DFT results

crystal, symmetry, system, functional, remark, theoretical E_g^dir [eV], lab value
monoclinic hafnium dioxide (010), "P21/c, no. 14", 10.3-Å-thick slab, HSE06@PBE, -, 3.280, "bulk HfO2 (monoclinic, P21/c): smallest direct gap 5.61 eV (powder, 300 K, diffuse reflectance)"
HgZn2Se3 (100), "Imm2, no. 44", 8.2-Å-thick slab, HSE06@PBE, -, 2.216, -
Bi4Sb2STe8, "C2/m, no. 12", "sheet, thickness of 2 layers", rVV10, -, 0.456, -
KMgBi, -, "(100) film, ca. 7 Å thick, in the ordered crystal's own setting, outermost K sites occupied by In", DFT-HSE06, -, 0.502, -
MgCdHgTe3, Imm2, -, DFT-PBEsol, -, 0.586, -
In2GaSbAs2, P3m1, "(11-20) surface, 8.6 Å film", PW91, -, 0.900, -
ZrPtGe, "F-43m, no. 216", -, HSE06@PBE, -, 2.454, -
GeSiO4, "Pmn21, no. 31", -, PBE+D3(BJ), -, 3.045, -
CdZnTe2, -, "(110) film, thickness ≈ 9 Å", HSE06@PBE, -, 2.378, -
BiSbSe2Te, "R3m, no. 160", "sheet, thickness of 3 layers", HSE06@PBE, -, 0.848, "bulk BiSbSe2Te (tetradymite solid solution, R-3m): band gap 0.3 eV (77 K, scanning tunneling spectroscopy)"
GeSb2Se4, "R3m, no. 160", "sheet, 1L nanosheet", WC, doubtful: the gap is so narrow that the bands may be crossed or inverted, 0.371, -
corundum-type indium sesquioxide (0001), "R-3c, no. 167", 7.3-Å-thick slab, DFT-PBE, -, 1.655, In2O3 (Ia-3): optical gap 3.75 eV (undoped)
IGZO (11-20), "R3m, no. 160", 6.7-Å-thick slab, PBE0+D4, -, 3.852, bulk InGaZnO4 (R-3m): band gap 3.5 eV (single crystal)
matlockite-type BaFCl, P4/nmm, -, DFT (LDA), -, 5.154, -
m-zirconium oxide (100), -, 10.1-Å-thick slab, DFT-r2SCAN, -, 4.018, "bulk ZrO2 (monoclinic, P21/c): smallest direct gap 5.3 eV (electron energy loss spectroscopy)"
PbSnS2, "P21/m, no. 11", "sheet, thickness of 2 layers", rev-vdW-DF2, -, 1.318, -
2H-WSSe, P63mc, "sheet, 3 layers", PBE+D3(BJ), -, 0.596, "WSSe (alloy, P63/mmc): optical gap 1.77 eV (1 layer, micro-photoluminescence peak)"
InGaS2, "R3m, no. 160", "sheet, thickness of 2 layers", HSE06@PBE, -, 2.201, -
SnSi3 (100), "Pmn21, no. 31", H-capped slab of thickness 6.0 Å, HSE06@PBE, -, 2.036, -
BaBiO2Cl (100), "Cmcm, no. 63", 11.6-Å-thick slab, r²SCANh, -, 3.060, "bulk BaBiO2Cl (Cmcm): band gap 3.71 eV (powder, UV-vis diffuse reflectance)"
InGaSe2, "P-3m1, no. 164", "sheet, thickness of 2 layers", HSE06@PBE, -, 1.861, -
α-quartz silicon dioxide (0001), -, 9.2-Å-thick slab, HSE06@PBE, -, 5.538, "bulk SiO2 (P42/mnm): optical gap 8.75 eV (single crystal, 290 K, optical absorption threshold)"
GeBi2Te4, "R-3m, no. 166", "sheet, thickness of 2 layers", rev-vdW-DF2, -, 0.640, bulk GeBi2Te4 (R-3m): band gap 0.2 eV
BiSbSeTe2, "C2/m, no. 12", "sheet, thickness of 2 layers", PBE+D3, -, 0.501, -
ZnBi (010), "Pbca, no. 61", 4.1-Å-thick slab, DFT-PBE, -, 1.046, -
ZrSnS4, "P2/m, no. 10", -, DFT-HSE06, -, 1.295, -
gamma-indium monoselenide, -, "sheet, 1L nanosheet", vdW-DF-cx, -, 1.761, "bulk InSe (rhombohedral, R3m): smallest direct gap 1.35 eV"
wurtzite cadmium telluride, "P63mc, no. 186", -, HSE06@PBE, -, 1.484, "CdTe (wurtzite, P63mc): band gap 1.53 eV (nanostructure, micro-photoluminescence)"
SnGeO4 (001), "P21/c, no. 14", 7.4-Å-thick slab, HSE06@PBE, -, 2.330, -
Ga3AlN4 (010), "Cm, no. 8", 6.3-Å-thick slab, HSE06@PBE, -, 3.425, "Ga3AlN4 (alloy, P63mc): band gap 3.95 eV (film, 106 nm, 300 K, spectroscopic ellipsometry)"
Si2CGe (11-20), "P3m1, no. 156", 6.8-Å-thick slab, DFT-PBEsol, -, 0.162, -
gallium(III) arsenide, -, "(10-10) film, thickness ≈ 10 Å", HSE06@PBE, -, 1.650, -